Calculated properties

orthorhombic S3 Y1 Zr2 in Immm by r²SCAN -> V/N 19.1 Å³ per atom
Sr16Sc15InO40 in Cm by r²SCAN -> V/N 14.5 Å³ per atom
SrPbO2 in P21/m by r²SCAN+rVV10 -> V/N 19.2 Å³ per atom
NiNb3S6 in P6322 by r²SCAN -> V/N 17.4 Å³ per atom; vs observed: volume = 17.12 Å³/atom (diffraction)